Computed values

compound & symmetry & case & experiment & theory & remark & result \\
\hline
Pb₂LaNbO₆ & Pmm2 & - & - & PBE & doubtful & orientationally averaged effective hole mass (harmonic average) 1.008 m_e \\
CoVSe₄ & Cmmm & external pressure of 5 GPa & - & PET-OMat-S (machine-learned potential) & - & volume 18.6 Å³ per atom \\
Ga₄C & P4̄3m & - & - & r2SCAN & - & volume 15.9 Å³ per atom \\
Co₃NiSi₄ & R3 & under biaxial strain of +3% in the (0001) plane & - & GFN1-xTB (tight binding) & - & volume 12.0 Å³ per atom \\
InB₇P₈ & Imm2 & - & - & PBE+D3(BJ) & - & crystallographic density D_x 2.716 g/cm^3; avg. NN distance r_NN 1.898 Å; lattice constant a 3.301 Å; unit-cell edge length b 27.67 Å; length of lattice vector c 5.868 Å; average distance from the In site to its 3 nearest neighbors 2.171 Å \\
MnFe₂CoNi₈ & Pmm2 & - & - & LDA & - & calculated bandgap 0.00 eV \\
AlIn₃PSb₃ & R3m & fixed AlIn₃AsSb₃ cell & - & PBEsol & - & elastic stiffness constant C44 19.27 GPa; ν_VRH 0.271; longitudinal sound speed in the polycrystalline material 3.824 km s⁻¹; transverse elastic wave velocity in the polycrystal 2.145 km s⁻¹; elastic-constant Debye temperature T_D 225.1 K \\
CdTeMoO6 & - & sheet, +0.5% biaxial strain in its plane & - & HSE06@PBE & - & calculated bandgap 4.64 eV \\
BiInTe₃ & - & two-dimensional crystal & - & HSE03 & doubtful & E_vac − E_CBM 4.67 eV \\
NiPS3 & C2/m & +3% biaxial strain in the (001) plane & unstrained NiPS3 (monoclinic layered honeycomb, C2/m): ordered moment = 1.05 μB (for Ni, quoted from earlier experiment) & PBE+D3(BJ) & - & largest on-site spin moment 1.113 Bohr magnetons; E_strained − E_unstrained 16.69 meV per atom; ⟨σ_∥⟩ (tension positive) 4.981 GPa \\
MAX-phase Ti₂CGe & - & - & - & PBEsol & - & volume 13.0 Å³ per atom \\
NbVSi₂ & Pmmm & - & - & PET-MAD-S 1.6 (machine-learned potential) & - & volume 14.4 Å³ per atom \\
CuS (copper(II) sulfide) & P4₂/mmc & +3% (001) biaxial strain, out-of-plane dimension fixed & - & PBEsol & - & avg. NN distance r_NN 2.304 Å; minimum first-shell coordination distance d_min of S 2.304 Å; distance from S to its farthest first-shell neighbor 2.304 Å \\
MoReSe₄ & - & two-dimensional crystal, isotropic in-plane strain of +1% & - & WC & - & DOS within ~0.2 eV of E_F 0.447 states/eV per atom \\
ordered GaAs₀.₅Sb₀.₅ & P3m1 & - & GaAs0.5Sb0.5 (alloy, F-43m): band gap = 0.81 eV & PBEsol0 & doubtful: the run may have ended in a false, metastable or unconverged electronic or spin state & calculated bandgap 0.00 eV \\
YCoGa₅ & P4/mmm & external pressure of 1.5 GPa & - & PBE & - & volume 17.2 Å³ per atom \\